Computed values

According to PBEsol, monoclinic promethium lutetium oxide PmLuO<sub>3</sub> [#8] has an E<sub>f</sub> of -3.50 eV atom⁻¹.

According to r²SCAN+U, monoclinic scandium vanadium oxide Sc<sub>2</sub>V<sub>2</sub>O<sub>7</sub> [#12] (remark: the magnetic order is undecided) has a maximum magnetic moment on an individual atom of 0.80 Bohr magnetons, a saturation magnetization of 0.17 T and an energy advantage of parallel spin alignment over the best alternative arrangement of 1 meV per magnetic atom.

At the PBE level, Na3SbS4 [I-43m] shows a volume of 23.8 Å³/atom. As measured, Na3SbS4 (P-421c) has a volume of 23.39 Å³/atom (diffraction).

According to r²SCAN+rVV10, hexagonal potassium zinc arsenide KZnAs [#187] has an E<sub>f</sub> of -0.58 eV atom⁻¹.

According to HSE06, FeSb2O6 [P1] has an electronic band gap at the HSE06 level of 0.49 eV.

At the HSE06 level, orthorhombic zirconium rhodium arsenide ZrRhAs [#62] shows a theoretical E<sub>g</sub> of 0.00 eV.

According to r2SCAN, cubic Ba<sub>4</sub>Bi<sub>3</sub> intermetallic [#220] has a theoretical E<sub>g</sub> of 0.00 eV.

At the r²SCAN+rVV10 level, Tl2ZnSnSe4 [P42/mcm] shows a net magnetization of 0.00 μB/atom.

According to r2SCAN, ThIr3Si2 [P6/mmm] has an E<sub>f</sub> of -1.00 eV atom⁻¹.

At the PBE level, orthorhombic LaRhPb<sub>2</sub> intermetallic [#63] shows a volume of 25.8 Å³/atom.

At the r²SCAN+rVV10 level, rhombohedral rubidium tin oxide Rb<sub>2</sub>Sn<sub>2</sub>O<sub>3</sub> [#166] shows a ρ of 4.78 g/cm3, an E<sub>compound</sub> − E<sub>competing</sub> phases of -58 meV per atom and a cohesive energy of 4.07 eV atom⁻¹.

According to r²SCAN+rVV10, orthorhombic GeAs<sub>2</sub> [#55] has a ρ of 5.13 g/cm3, an E<sub>compound</sub> − E<sub>competing</sub> phases of -22 meV per atom and a cohesive energy of 3.45 eV atom⁻¹.